{"formula": "tetragonal AsPRh6Si", "sg": "I4mm", "xc": "r2SCAN meta-GGA", "volume [Å³/atom]": 14.6}
{"formula": "tetragonal AlGaMgTe4", "sg": "I-4", "xc": "r2SCAN+rVV10", "volume [Å³/atom]": 32.0}
{"formula": "tetragonal potassium yttrium tetrafluoride", "sg": "P4/mmm", "xc": "r2SCAN meta-GGA", "volume [Å³/atom]": 15.1, "measured": "KYF4 (P32): volume = 15.83 Å³/atom (293 K, diffraction)"}
{"formula": "tetragonal Cl6HoNaRb2", "sg": "I4/m", "xc": "r2SCAN+rVV10", "volume [Å³/atom]": 28.6}
{"formula": "orthorhombic LaOS", "sg": "Cmce", "xc": "r2SCAN meta-GGA", "volume [Å³/atom]": 19.6, "measured": "volume = 19.43 Å³/atom (diffraction)"}
{"formula": "B20 RuGe", "sg": "P213", "xc": "r2SCAN+rVV10", "volume [Å³/atom]": 14.2}
{"formula": "Li3AlSe3", "sg": "P1", "xc": "r2SCAN+rVV10", "volume [Å³/atom]": 20.7}
{"formula": "Li2Si2O5", "sg": "Ccc2", "xc": "r2SCAN+rVV10", "volume [Å³/atom]": 11.2, "measured": "volume = 11.23 Å³/atom (293 K, diffraction)"}